Calculated properties

Task: estimate the DFT-PBE result for AgCl₂Na (P3m1, trigonal).
Answer: density 2.909 g/cm³, mean distance to the nearest neighbour 2.640 Å, lattice constant a 4.415 Å, lattice constant c 6.821 Å and mean distance from the Ag site to its 4 nearest neighbours 2.640 Å

Task: estimate the DFT-PBE result for NbO₆RuSr₂ (P4/mmm, tetragonal) (+2% biaxial strain parallel to (001)).
Answer: density of states within about 0.2 eV of the Fermi level 0.253 states/eV per atom, largest spin moment on one atom 0.959 μB, energy relative to the unstrained cell 11.15 meV/atom and mean in-plane stress, positive in tension 6.900 GPa

Q: What does PET-MAD-S 1.6 (machine-learned potential) give for ordered Cs₀.₅Rb₀.₅PbBr₃ (P4/mmm, tetragonal) (remark: without LO-TO splitting)?
A: The highest zone-center phonon frequency is 164 cm⁻¹.

Task: estimate the DFT-PBE result for AlBNP (P6̄m2, hexagonal) (ε = +2% along [112̄0], all other strain components zero) (remark: doubtful: the gap is so narrow that the bands may be crossed or inverted).
Answer: calculated smallest direct gap 0.474 eV

Task: estimate the DFT-PBE result for Ag₃Sn (Pm3̄m, cubic) (in the unit cell of Pt₃Sn).
Answer: bulk modulus 170 GPa

Task: estimate the DFT-PBEsol result for HfO₈Si₂Sn (I4̄m2, tetragonal) (-1.5% biaxial strain parallel to (001)).
Answer: calculated band gap 3.1 eV

Q: What does PET-OMat-S (machine-learned potential) give for BInP₂ (R3m, rhombohedral)?
A: The shear modulus (Hill average) is 44.10 GPa, the Young's modulus (Hill average) is 111.8 GPa, the elastic constant C11 is 115.3 GPa, the elastic constant C12 is 38.05 GPa, the elastic constant C13 is 61.10 GPa and the elastic constant C33 is 217.8 GPa.

Q: What does CHGNet 0.3.0+D3(BJ) (machine-learned potential) give for ordered Cd₀.₅Zn₀.₅Se (P3m1, trigonal)?
A: The lowest optical phonon at the zone centre (negative if imaginary) is 32.62 cm⁻¹.

Task: estimate the PET-MAD-S 1.6 (machine-learned potential) result for TiAs (titanium arsenide) (P6₃/mmc, hexagonal) (-1% uniaxial deformation along [11̄00]).
Answer: volume 17 Å³ per atom

Q: What does SevenNet-l3i5+D3(BJ) (machine-learned potential) give for AgAsH₄O₄ (P2/m, monoclinic) (remark: doubtful: it relaxed to a cell whose proportions differ from the given one's by over 8%)?
A: The volume is 10 Å³ per atom.

Q: What does SevenNet-0 (machine-learned potential) give for BGeLiO₄ (I4̄, tetragonal) (-1.2% biaxial strain parallel to (001))?
A: The lowest optical phonon at the zone centre (negative if imaginary) is 218.1 cm⁻¹.

Q: What does DFT-PBE give for γ-TeO2 (P212121) (+2.4% uniaxial strain along [100], other dimensions held)?
A: The hole mass (harmonic mean over directions) is 4.553 m_e, the energy relative to the unstrained cell is 0.818 meV/atom and the uniaxial stress, positive in tension is 0.937 GPa.

Q: What does DFT-PBEsol give for YAlO₃ (yttrium orthoaluminate) (Imma, orthorhombic)?
A: The bulk modulus is 200 GPa.
In the lab, YAlO3 (Pnma) shows a bulk modulus of 204 GPa (room-temperature measured value quoted from Poirier).

Task: estimate the DFT-PBE result for CoMo₄Ni (R3̄m, rhombohedral) (under an applied pressure of 6 GPa).
Answer: density of states within about 0.2 eV of the Fermi level 1.250 states/eV per atom and largest spin moment on one atom 0.000 μB

Task: estimate the PET-MAD-S 1.6 (machine-learned potential) result for Al₃As₈B₅ (Pmm2, orthorhombic) (remark: doubtful: it includes the strain energy of another functional's geometry).
Answer: formation energy 0.3 eV per atom

Q: What does DFT-r2SCAN give for PtSi (Fm-3m)?
A: The formation energy is -0.3 eV per atom.
Measurements on PtSi (Pnma) find a formation enthalpy of -120 kJ/mol, or -0.62 eV/atom (298.15 K).